Q: What does DFT-r2SCAN give for orthorhombic BeSiN2?
A: The hole mass in the heaviest direction is 2.64 mₑ, the holes' distance to the next band at their edge is 0.02 eV, the electrons' least distance to the next band, among the states near their edge is 0.22 eV and the holes' least distance to the next band, among the states near their edge is 0.00 eV.

Task: estimate the r2SCAN+rVV10 result for Cs4BaI6 [C2/m, no. 12].
Answer: static dielectric constant 4.7

Q: What does r2SCAN+rVV10 give for Sr3Cu2Si4 [P-62m]?
A: The net magnetic moment is 0.00 μB/atom.

Q: What does DFT-r2SCAN give for AgYS2 [Fd-3m, no. 227]?
A: The net magnetic moment is 0.00 μB/atom.

Q: What does r2SCAN+rVV10 give for KGa2AsSe2 [P-4m2, no. 115]?
A: The density is 4.58 g/cm³ and the cohesive energy is 3.43 eV/atom.

Task: estimate the DFT-r2SCAN result for TiF4 [I4/mmm, no. 139].
Answer: density 3.36 g/cm³ and cohesive energy 5.21 eV/atom
In experiments on TiF4 (Pnma), the density is 2.798 g/cm³ (293.7 K) and the cohesive energy is 5.06 eV per atom (heats of formation).

Task: estimate the DFT-r2SCAN result for CaSnP2Se6 [Pc].
Answer: computed band gap 1.90 eV

Q: What does DFT-HSE06 give for YOCl [R-3m]?
A: The computed least direct gap is 6.30 eV.

Q: What does derived from G0W0@r2SCAN give for anatase TiO2 [I4_1/amd, no. 141]?
A: The computed band gap by G0W0 is 3.73 eV.
When TiO2 (I41/amd) is measured, the band gap is 3.2 eV (anatase, bulk value).

Q: What does DFT-r2SCAN give for YIr2Ge2 [I4/mmm]?
A: The net magnetic moment is 0.00 μB/atom.

Q: What does r2SCAN+rVV10 give for NiZrSe2 [P2_1/m, no. 11] (nonmagnetic calculation)?
A: The volume is 19.3 Å³/atom.

Task: estimate the HSE06 with spin-orbit coupling result for AlHTe2 [Pm, no. 6].
Answer: share of the conduction edge's spins on one axis in HSE06 100 %, spin splitting at the conduction edge in HSE06 1 meV, band gap with spin-orbit coupling in HSE06 1.96 eV, share of the valence edge's spins on one axis in HSE06 100 %, spin splitting at the valence edge in HSE06 32 meV and Rashba coefficient of the conduction edge in HSE06 0.08 eV Å

Task: estimate the DFT-r2SCAN result for Li2Mg2Ga5Al [R3m].
Answer: density 4.26 g/cm³, energy above competing phases 12 meV/atom, cohesive energy 2.66 eV/atom and states at Fermi level 0.16 per eV per atom

Q: What does r2SCAN+rVV10 give for Na2Ge3P3 [C2/m, no. 12]?
A: The density is 3.34 g/cm³, the energy above competing phases is -18 meV/atom and the cohesive energy is 3.45 eV/atom.

Task: estimate the DFT-r2SCAN result for La2PSe [R-3m, no. 166].
Answer: phonon-limited resistivity at 300 K along the best direction in r2SCAN 20.16 μΩ cm

Task: estimate the r2SCAN+rVV10 result for BiCrS3 [R3c, no. 161].
Answer: mean electron effective mass 0.88 m_e

Task: estimate the DFT-HSE06 result for RbKPtBi2 [Cmcm, no. 63].
Answer: computed least direct gap 0.68 eV

Q: What does DFT-r2SCAN give for Ru2Pd2Be3Al [P4/mmm, no. 123]?
A: The formation energy is -0.51 eV/atom.

Q: What does DFT-r2SCAN give for Zr2BeSi3 [P-6m2, no. 187]?
A: The density is 4.92 g/cm³ and the states at Fermi level is 0.436 per eV per atom.

Task: estimate the PBEsol, at 300 K with vibrations result for RaZrO3 [Pm-3m].
Answer: volume at 300 K with vibrations by PBEsol 15.15 Å³ per atom

Q: What does DD-r2SCANH with spin-orbit coupling give for PbMg(CO3)2 [R-3]?
A: The computed band gap is 6.71 eV.

Task: estimate the r2SCAN+rVV10 result for Sr2InN [Cmcm].
Answer: highest plasma frequency of any direction 3.58 eV and difference between the highest and the lowest plasma frequency 2.77 eV

Task: estimate the DFT-r2SCAN result for SrMgBiSb [P4/nmm].
Answer: ratio of the second-greatest to the greatest of the three principal plasma energies 1

Task: estimate the DFT-HSE06 result for SrZn2Sb2 [P-3m1].
Answer: net magnetic moment 0.00 μB/atom

Q: What does DFT-HSE06 give for Na2Ca3CuSb3 [Amm2, no. 38]?
A: The net magnetic moment is 0.00 μB/atom.

Q: What does an optimally tuned hybrid with spin-orbit coupling give for LiZnSb [F-43m]?
A: The computed band gap is 0.82 eV.

Q: What does DFT-HSE06 give for GaSbO4 [P2_12_12, no. 18]?
A: The volume is 10.6 Å³/atom.

Q: What does DFT-r2SCAN give for double perovskite La2MgTiO6 (remark: without LO-TO splitting)?
A: The highest zone-center phonon frequency is 711 cm-1.
As measured, it has a highest zone-centre phonon of 722.2 cm⁻¹ (powder, Raman).

Task: estimate the DFT-r2SCAN result for LiNbMoO6 [R3].
Answer: density 4.62 g/cm³, energy above competing phases 32 meV/atom and cohesive energy 5.87 eV/atom

Q: What does r2SCAN+rVV10 give for klockmannite CuSe [P63/mmc]?
A: The volume is 19.6 Å³/atom.
Measurements on it find a volume of 19.31 Å³/atom (diffraction).

Q: What does r2SCAN+rVV10, for the best-conducting or the mean polarisation give for 1T'-TaTe2 [C2/m]?
A: The energy of the lowest plasmon for the best-conducting or the mean polarisation is 19.52 eV.

Q: What does DFT-r2SCAN give for Zr2SnB [P63/mmc]?
A: The density is 6.67 g/cm³, the energy above competing phases is 154 meV/atom, the cohesive energy is 5.88 eV/atom and the states at Fermi level is 0.27 per eV per atom.